{"formula": "Ce3Co2Zn2", "sg": "C2/m", "xc": "PET-OMat-S (machine-learned potential)", "cell volume per atom [Å^3/atom]": 20.8}
{"formula": "Ba2CoLiN", "sg": "P4/mmm", "xc": "HSE", "cell volume per atom [Å^3/atom]": 24.0}
{"formula": "CaK2Se2", "sg": "P-3m1", "case": "-0.8% biaxial strain in the (10-10) plane", "xc": "r²SCAN", "cell volume per atom [Å^3/atom]": 31.3}
{"formula": "Rb3TaTe4", "sg": "I-43m", "xc": "SCAN", "cell volume per atom [Å^3/atom]": 42.8}
{"formula": "LaHf", "sg": "Pm-3m", "xc": "vdW-DF3-opt2", "cell volume per atom [Å^3/atom]": 27.1}
{"formula": "SiTe", "sg": "Imma", "xc": "r2SCAN+D3(BJ)", "cell volume per atom [Å^3/atom]": 31.1}
{"formula": "SrCaFeH6", "sg": "F-43m", "xc": "SCAN", "cell volume per atom [Å^3/atom]": 10.4}
{"formula": "C6H8N2O2", "sg": "P21/c", "xc": "rVV10", "cell volume per atom [Å^3/atom]": 8.5, "experiment": "volume = 9.31 Å³/atom (293 K, diffraction)"}
{"formula": "KNaSrCaI6", "sg": "R3", "xc": "r²SCAN", "cell volume per atom [Å^3/atom]": 43.9}
{"formula": "Ti3V2N4", "sg": "C2/m", "xc": "PET-MAD-S 1.6 (machine-learned potential)", "cell volume per atom [Å^3/atom]": 9.9}
{"formula": "YLuSi2", "sg": "Amm2", "xc": "r2SCAN+D3(BJ)", "cell volume per atom [Å^3/atom]": 20.5}
{"formula": "RbAlPH", "sg": "P63mc", "xc": "PET-OMAD-S (machine-learned potential)", "cell volume per atom [Å^3/atom]": 21.3}
{"formula": "CsPbBr3", "sg": "Cmcm", "case": "-2% uniaxial strain along [100]", "xc": "GGA-PBEsol", "cell volume per atom [Å^3/atom]": 36.9, "experiment": "unstrained CsPbBr3 (Pnma): volume = 39.66 Å³/atom (293 K, diffraction)"}
{"formula": "MgHf3N4", "sg": "Pm-3m", "xc": "HISS+SOC", "cell volume per atom [Å^3/atom]": 11.2}
{"formula": "Nb8Ru", "sg": "I4/mmm", "xc": "r²SCAN", "cell volume per atom [Å^3/atom]": 17.4}
{"formula": "Ge2Si5", "sg": "R3m", "xc": "GGA-PBEsol", "cell volume per atom [Å^3/atom]": 20.7}